Computed values

PBEsol predicts that KTP-type thallium titanyl phosphate has a lattice constant a of 12.926 Å, a cell parameter along the b axis of 6.478 Å and a c-axis lattice parameter of 10.580 Å. In experiments on it, a = 12.906, b = 6.468, c = 10.519 Å (293 K, diffraction, on the paper's own axes).

vdW-DF-cx predicts that Pt2Si (I4/mmm) has a lattice constant a of 3.941 Å and a c-axis lattice parameter of 5.954 Å. In the lab, it shows a = 3.933, c = 5.91 Å (α, ZrH2 type, at 34 at.% Si).